Computed values

CrOCl [Pmmn]; DFT-PBEsol; lattice constant a: 3.129 Å; lattice constant b: 3.843 Å; lattice constant c: 8.189 Å [expt.: a = 3.179 Å (on the paper's own axes)]